Calculated properties

Task: estimate the DFT-r2SCAN result for As2 Ca1 Mg2 (P-3m1).
Answer: cell volume per atom 23.3 Å³/atom
Experiment gives As2 Ca1 Mg2 (P-3m1) a volume of 23.26 Å³/atom (diffraction).

Q: What does r²SCAN+rVV10 give for K2 S5 Si2 (C2/c)?
A: The cell volume per atom is 25.4 Å³/atom.

Task: estimate the r²SCAN+rVV10 result for cubic magnesium phosphide.
Answer: cell volume per atom 21.5 Å³/atom
In the lab, it shows a volume of 21.65 Å³/atom (diffraction).

Q: What does r²SCAN+rVV10 give for As2 O6 Sr1 (P-31m)?
A: The cell volume per atom is 12.3 Å³/atom.

Task: estimate the r²SCAN+rVV10 result for ordered Hf0.875Zr0.125O2 (I-4m2).
Answer: cell volume per atom 11.0 Å³/atom

Task: estimate the r²SCAN+rVV10 result for Hg2 In2 Sr1 (I4/mmm).
Answer: cell volume per atom 26.6 Å³/atom

Q: What does DFT-r2SCAN give for Al2 Au4 Ca1 (I4/mmm)?
A: The cell volume per atom is 18.2 Å³/atom.

Q: What does DFT-r2SCAN give for Ba2VN3 (Cmce)?
A: The cell volume per atom is 18.4 Å³/atom.

Task: estimate the r²SCAN+rVV10 result for Ir2 Sn1 Sr2 (C2/c).
Answer: cell volume per atom 24.4 Å³/atom

Q: What does DFT-r2SCAN give for Mg1 N6 Na4 Si2 Sr2 (C2/m)?
A: The cell volume per atom is 13.7 Å³/atom.

Task: estimate the DFT-r2SCAN result for B2 ScZn (Pm-3m).
Answer: cell volume per atom 18.5 Å³/atom
Experimentally, it has a volume of 18.80 Å³/atom (diffraction).

Task: estimate the r²SCAN+U result for B4 Bi2 Cu5 O14 (P-1).
Answer: cell volume per atom 11.9 Å³/atom

Task: estimate the DFT-HSE06 result for Rb2GeS3 (C2/m).
Answer: cell volume per atom 31.8 Å³/atom
Experiment gives it a volume of 30.40 Å³/atom (296 K, diffraction).

Q: What does r²SCAN+U give for CrNbO4 (chromium niobate) (I41md)?
A: The cell volume per atom is 10.9 Å³/atom.

Task: estimate the DFT-r2SCAN result for F1 Mg1 Mn1 P1 (P4/nmm).
Answer: cell volume per atom 14.0 Å³/atom

Task: estimate the DFT-r2SCAN result for Ni2 S2 Sc7 (Imm2).
Answer: cell volume per atom 18.7 Å³/atom